[PBE] intermetallic Fe2Co2Ni in #160: enthalpy of formation = 0.04 eV per atom
[MACE-MPA-0 (machine-learned potential)] intermetallic PdNi in #164, -3% biaxial strain in the (0001) plane, other dimensions held: energy difference ΔE with respect to the unstrained lattice = 35.10 meV atom⁻¹, average in-plane normal stress (+ tensile, − compressive) = -15.52 GPa
[PBE] TiO2-II in Pbcn, -0.8% uniaxial strain along [001] (remark: without LO-TO splitting): top zone-centre optical mode = 786 cm-1 [observed: unstrained TiO2 (P42/mnm): highest zone-centre phonon 828 cm⁻¹ (300 K, polarised Raman)]
[PBE] gallium aluminum nitride (Ga2AlN3) in #146, +2.4% biaxial strain in the (0001) plane, other dimensions held: static dielectric constant ε0 = 10.9